Rb2PbI4 (space group C2/m, #12) | SCAN (remark: doubtful: it includes the strain energy of another functional's geometry) | formation energy -1.41 eV/atom
InC4O2F2 (space group P-1, #2) | PBEsol | volume 13.2 Å³/atom
Hf2ScN (space group R3m, #160) | PBEsol | density of states within about 0.2 eV of the Fermi level 0.822 states/eV per atom | mean Fermi velocity 2.296 10⁵ m/s
Cu2HfSe3 (space group C2/m, #12) | PET-OMat-S (machine-learned potential) | shear modulus (Hill average) 22.59 GPa | Young's modulus (Hill average) 58.48 GPa | Poisson's ratio (Hill average) 0.294 | longitudinal speed of sound in a polycrystal 3.310 km/s | transverse speed of sound in a polycrystal 1.787 km/s | elastic Debye temperature 214.5 K
TaNb2WTe8 (space group Imm2, #44) | PBEsol+DMFT | theoretical band gap 0.00 eV
Ag2Te2Se (space group C2/m, #12) | revTPSS | density of states within about 0.2 eV of the Fermi level 0.540 states/eV per atom
C3H12GaN (space group R3m, #160), pressure: 6 GPa | HSE06+D3 | theoretical band gap 6.60 eV
PbGe2Br6 (space group C2/m, #12) | Hartree-Fock | median energy of the optical transitions 11.87 eV
Sr3Ga (space group P4/mmm) | HSE12s (remark: without LO-TO splitting) | highest zone-center phonon frequency 109 cm-1
MgCoIrSn (space group F-43m, #216), (110)-plane biaxial strain: -1.5% | vdW-DF-cx | density of states within about 0.2 eV of the Fermi level 0.535 states/eV per atom | mean Fermi velocity 3.315 10⁵ m/s | spin polarisation near the Fermi level 20.94 % | largest spin moment on one atom 0.187 μB
ordered GaP0.2As0.6Sb0.2 (space group Imm2, #44) | r2SCAN | mean electron effective mass 0.06 m_e
double perovskite Sr2AlTaO6 | mBJ | mean electron effective mass 1.00 m_e
La2Sn2O7 pyrochlore, +1.5% [110] uniaxial strain | HSEsol | theoretical band gap 4.26 eV; vs lab value: unstrained La2Sn2O7 (pyrochlore, Fd-3m): band gap = 4.3 eV
RbFeCl3 (space group Pm-3m, #221), -0.75% [001] uniaxial strain | PBEsol+DMFT | largest lasting moment of a d shell in the paramagnet 3.834 μB | largest instantaneous moment of a d shell 3.855 μB
ordered K0.25Li0.75TaO3 (space group Im-3, #204) | SevenNet-l3i5 (machine-learned potential) (remark: without LO-TO splitting) | highest zone-center phonon frequency 860 cm-1
Si5Se6 (space group C2/m, #12) | r2SCAN | formation energy 0.01 eV/atom
LuSiO (space group R-3m, #166) | PBEsol | theoretical smallest direct gap 1.036 eV
WSn2S6 (space group C2/m, #12) | rev-vdW-DF2 | formation energy -0.49 eV/atom
CsTlTcFCl5 (space group P4mm, #99) | r2SCAN | formation energy -1.46 eV/atom
AsSeO (space group I4/mmm) | MACE-MPA-0 (machine-learned potential) | lowest optical phonon at the zone centre (negative if imaginary) -212.4 cm⁻¹
CoPtNi2Si4 (space group Pm, #6), +1% [100] uniaxial strain | GFN1-xTB (tight binding) (remark: doubtful: it relaxed to a cell whose proportions differ from the given one's by over 8%) | energy relative to the unstrained cell 0.508 meV/atom | uniaxial stress, positive in tension 1.191 GPa
Ti6AlGa2N3 (space group C2/c) | r2SCAN | density 5.276 g/cm³ | mean distance to the nearest neighbour 2.256 Å | lattice constant a 5.168 Å | lattice constant b 8.954 Å | lattice constant c 13.60 Å | β of the conventional cell 97.25 °
BaRhSO6 (space group P312, #149), sheared by +2.25% between the [0001] and [11-20] axes | r2SCAN | mean distance to the nearest neighbour 1.812 Å | shortest distance from Ba to its first shell of neighbours 2.621 Å | longest distance from Ba to its first shell of neighbours 2.687 Å
ZrSiSe (space group P4/nmm, #129) | r2SCAN | volume 18.6 Å³/atom; vs lab value: volume = 18.30 Å³/atom (diffraction)